NaCl-type yttrium arsenide was studied in GGA-PBE, where its density equals 5.500 g/cm³, its mean distance to the nearest neighbour equals 2.913 Å, its lattice constant a equals 5.827 Å and its mean distance from the Y site to its 6 nearest neighbours equals 2.913 Å. Measurements on it find a density of 5.59 g/cm³ (cubic) and a = 5.796 Å (NaCl structure).

ordered CdS0.5Te0.5 [No. 123] was studied in GGA-PBE, where its density equals 6.445 g/cm³, its mean distance to the nearest neighbour equals 2.915 Å, its lattice constant a equals 4.122 Å, its lattice constant c equals 5.831 Å and its mean distance from the Cd site to its 6 nearest neighbours equals 2.915 Å.

Within rev-vdW-DF2, GeS (germanium monosulfide) [No. 63] is found to have a density of 4.310 g/cm³, a mean distance to the nearest neighbour of 2.387 Å, a lattice constant a of 3.865 Å, a lattice constant b of 10.80 Å, a lattice constant c of 3.865 Å and a mean distance from the S site to its 5 nearest neighbours of 2.666 Å. In the lab, GeS (amorphous) shows a density of 3.31 g/cm³ (freshly precipitated powder).

Within GGA-PBE, Ru3Co5Si8 [Cm] is found to have a density of 6.842 g/cm³, a mean distance to the nearest neighbour of 2.336 Å, a lattice constant a of 12.38 Å, a lattice constant b of 5.839 Å, a lattice constant c of 5.523 Å and a β of the conventional cell of 90.20 °.

Within GGA-PBEsol, RbMnSb [P4/nmm] is found to have a density of 4.909 g/cm³, a mean distance to the nearest neighbour of 2.999 Å, a lattice constant a of 4.562 Å, a lattice constant c of 8.522 Å and a mean distance from the Rb site to its 18 nearest neighbours of 4.027 Å. In experiments on it, a = 4.717 Å (powder, 9.9 K, neutron diffraction).

As5 In6 Sb1 [No. 156] was studied in r²SCAN, where its density equals 5.539 g/cm³, its mean distance to the nearest neighbour equals 2.657 Å, its lattice constant a equals 4.373 Å, its lattice constant c equals 21.45 Å and its mean distance from the Sb site to its 4 nearest neighbours equals 2.781 Å.

Within DFT-LDA, Pb3SnTi2O9 [Cmmm] is found to have a density of 8.842 g/cm³, a mean distance to the nearest neighbour of 2.075 Å, a lattice constant a of 5.574 Å, a lattice constant b of 16.71 Å, a lattice constant c of 3.951 Å and a mean distance from the Sn site to its 6 nearest neighbours of 2.018 Å.

Ba2 Hf1 O4 [No. 139] was studied in GGA-PBEsol (remark: doubtful), where its density equals 7.494 g/cm³, its lattice constant a equals 4.139 Å and its mean distance from the Hf site to its 6 nearest neighbours equals 2.077 Å.

Al1 Ga3 N6 Sc2 [No. 8] was studied in GGA-PBE, where its density equals 5.300 g/cm³, its mean distance to the nearest neighbour equals 2.008 Å, its lattice constant a equals 9.447 Å, its lattice constant b equals 4.345 Å, its lattice constant c equals 6.346 Å and its β of the conventional cell equals 99.43 °.

ordered Sn0.5Ge2.5Pb2 [No. 82] was studied in r²SCAN, where its density equals 6.966 g/cm³, its mean distance to the nearest neighbour equals 2.704 Å, its lattice constant a equals 9.956 Å, its lattice constant c equals 6.304 Å and its mean distance from the Pb site to its 4 nearest neighbours equals 2.743 Å.

tetragonal SrHfO3 [I4/mcm] was studied in GGA-PBE, where its density equals 7.504 g/cm³, its mean distance to the nearest neighbour equals 2.194 Å, its lattice constant a equals 5.779 Å, its lattice constant c equals 8.325 Å and its mean distance from the Hf site to its 6 nearest neighbours equals 2.085 Å. In experiments on SrHfO3 (perovskite), the density is 7.74 g/cm³ (from unit-cell volume).

Within PBE+D3(BJ), Mo1 S2 Te2 V1 [No. 187] is found to have a density of 6.578 g/cm³, a mean distance to the nearest neighbour of 2.540 Å, a lattice constant a of 3.308 Å, a lattice constant c of 12.42 Å and a mean distance from the V site to its 6 nearest neighbours of 2.385 Å.

Within GGA-PBEsol, Ba1 Bi2 Ca2 [No. 36] is found to have a density of 5.816 g/cm³, a mean distance to the nearest neighbour of 3.235 Å, a lattice constant a of 5.221 Å, a lattice constant b of 19.39 Å, a lattice constant c of 7.170 Å and a mean distance from the Bi site to its first shell of neighbours of 3.349 Å.

Within r²SCAN, I1 N1 Na2 [No. 187] is found to have a density of 3.232 g/cm³, a mean distance to the nearest neighbour of 2.541 Å, a lattice constant a of 4.149 Å, a lattice constant c of 12.88 Å and a mean distance from the I site to its 6 nearest neighbours of 3.156 Å.

Ca1 P4 Pd4 Ta1 [No. 12] was studied in r²SCAN, where its density equals 7.684 g/cm³, its mean distance to the nearest neighbour equals 2.381 Å, its lattice constant a equals 11.18 Å, its lattice constant b equals 3.908 Å, its lattice constant c equals 8.237 Å and its β of the conventional cell equals 112.2 °.

Within GGA-PBE, WC2 [P6422] is found to have a density of 12.88 g/cm³, a mean distance to the nearest neighbour of 2.162 Å, a lattice constant a of 4.114 Å, a lattice constant c of 5.484 Å and a mean distance from the C site to its 10 nearest neighbours of 2.294 Å.

Co1 Nb1 Se4 [No. 187] was studied in rev-vdW-DF2, where its density equals 6.596 g/cm³, its mean distance to the nearest neighbour equals 2.497 Å, its lattice constant a equals 3.434 Å, its lattice constant c equals 11.53 Å and its mean distance from the Co site to its 6 nearest neighbours equals 2.391 Å.

cubic zirconium trialuminide was studied in GGA-PBE, where its density equals 4.141 g/cm³, its mean distance to the nearest neighbour equals 2.901 Å, its lattice constant a equals 4.102 Å and its mean distance from the Al site to its 12 nearest neighbours equals 2.901 Å. In the lab, ZrAl3 (Pm-3m) shows a = 4.05 Å (L12 (α′, metastable)). In the lab, ZrAl3 (tetragonal, I4/mmm) shows a density of 4.1 g/cm³.

Ba1 Cd4 La1 [No. 216] ([001] axis strained uniaxially by +0.75%) was studied in GGA-PBEsol, where its density equals 7.504 g/cm³, its mean distance to the nearest neighbour equals 3.202 Å, its shortest distance from La to its first shell of neighbours equals 3.566 Å, its longest distance from La to its first shell of neighbours equals 3.737 Å and its mean transverse strain equals -0.208 %.

Pb2 S1 Te6 Zn5 [No. 160] was studied in GGA-PBE, where its density equals 5.681 g/cm³, its mean distance to the nearest neighbour equals 2.702 Å, its lattice constant a equals 4.334 Å, its lattice constant c equals 82.95 Å and its mean distance from the Pb site to its 4 nearest neighbours equals 3.140 Å.

Al4 Ru3 Ti7 [No. 99] was studied in GGA-PBE, where its density equals 5.644 g/cm³, its mean distance to the nearest neighbour equals 2.710 Å, its lattice constant a equals 3.041 Å, its lattice constant c equals 23.74 Å and its mean distance from the Ru site to its 12 nearest neighbours equals 2.773 Å.

Within GGA-PBEsol, ordered Mg0.5Zn0.5O [No. 8] is found to have a density of 4.274 g/cm³ and a mean distance to the nearest neighbour of 1.966 Å.

Ag2 As2 S6 Sn1 [No. 147] was studied in GGA-PBE, where its density equals 4.171 g/cm³, its mean distance to the nearest neighbour equals 2.366 Å, its lattice constant a equals 6.482 Å, its lattice constant c equals 7.403 Å and its mean distance from the Ag site to its 7 nearest neighbours equals 3.132 Å.

LiTe2O6 [Fd-3m] was studied in GGA-PBE, where its density equals 4.160 g/cm³, its mean distance to the nearest neighbour equals 2.127 Å, its lattice constant a equals 10.46 Å and its mean distance from the Li site to its 6 nearest neighbours equals 3.166 Å.

Hg1 Mg1 O8 W2 [No. 3] was studied in GGA-PBE, where its density equals 7.966 g/cm³, its mean distance to the nearest neighbour equals 1.914 Å, its lattice constant a equals 4.961 Å, its lattice constant b equals 5.935 Å, its lattice constant c equals 5.103 Å and its β of the conventional cell equals 91.38 °.

As1 Ga4 P1 Sb2 [No. 1] (ordered, space group P1, 54% unlike pairs) was studied in GGA-PBE, where its density equals 5.037 g/cm³, its mean distance to the nearest neighbour equals 2.492 Å, its lattice constant a equals 7.232 Å, its lattice constant b equals 8.372 Å and its lattice constant c equals 8.378 Å.

Within GGA-PBEsol, HfNbN2 [P4/mmm] is found to have a density of 11.39 g/cm³, a mean distance to the nearest neighbour of 2.190 Å, a lattice constant a of 3.136 Å, a lattice constant c of 13.31 Å and a mean distance from the Nb site to its 6 nearest neighbours of 2.212 Å.

Within GGA-PBE, NaLiSi2 [C2/c] is found to have a density of 1.375 g/cm³, a mean distance to the nearest neighbour of 2.509 Å, a lattice constant a of 7.830 Å, a lattice constant b of 6.678 Å, a lattice constant c of 8.477 Å and a β of the conventional cell of 110.2 °.

Within GGA-PBE, HfSiO4 (hafnium silicate) [No. 119] is found to have a density of 6.509 g/cm³, a mean distance to the nearest neighbour of 1.843 Å, a lattice constant a of 3.747 Å, a lattice constant c of 9.831 Å and a mean distance from the Si site to its 6 nearest neighbours of 1.849 Å. Measurements on HfSiO4 (hafnon (zircon type), I41/amd) find a density of 6.97 g/cm³.

Ge1 Ti1 [No. 225] was studied in GGA-PBEsol, where its density equals 5.941 g/cm³, its mean distance to the nearest neighbour equals 2.563 Å, its lattice constant a equals 5.126 Å and its mean distance from the Ge site to its 6 nearest neighbours equals 2.563 Å. Experimentally, Ge1 Ti1 (orthorhombic, Pmm2) has a density of 5.86 g/cm³.

Within GGA-PBEsol, NaInO2 (sodium indate) [No. 166] is found to have a density of 4.642 g/cm³, a mean distance to the nearest neighbour of 2.137 Å, a lattice constant a of 3.303 Å, a lattice constant c of 19.29 Å and a mean distance from the Na site to its 2 nearest neighbours of 2.115 Å.

Cu1 H6 Zr1 [No. 166] was studied in GGA-PBEsol, where its density equals 5.235 g/cm³, its mean distance to the nearest neighbour equals 1.852 Å, its lattice constant a equals 3.252 Å, its lattice constant c equals 16.70 Å and its mean distance from the Cu site to its 8 nearest neighbours equals 1.902 Å.